PBE gives chalcopyrite magnesium silicon nitride a computed band gap of 3.5 eV. Measurements on MgSiN2 (wurtzite-type superstructure, orthorhombic, Pna21) find a band gap of 5.6 eV (powder, X-ray absorption and emission spectroscopy).